How well do first-principles methods describe CsBaAsS4 (Pnma)?

### Direct gap
| source | value | notes |
|---|---|---|
| r2SCAN+rVV10 | 1.98 eV | calculated |
| DFT-HSE06 | 2.75 eV | calculated |
| lab | 2.97 eV | smallest direct gap, orthorhombic, TlEuPS4 type, powder, 300 K, UV-vis diffuse reflectance |

### Band gap
| source | value | notes |
|---|---|---|
| r2SCAN+rVV10 | 1.98 eV | calculated |
| DFT-r2SCAN | 2.12 eV | calculated |
| DFT-HSE06 | 2.75 eV | calculated |
| lab | 2.91 eV | orthorhombic, TlEuPS4 type, powder, 300 K, UV-vis diffuse reflectance |

### Volume
| source | value | notes |
|---|---|---|
| r2SCAN+rVV10 | 29.38 Å³/atom | calculated |
| DFT-r2SCAN | 30.5 Å³/atom | calculated |
| lab | 29.52 Å³/atom | 220 K, diffraction |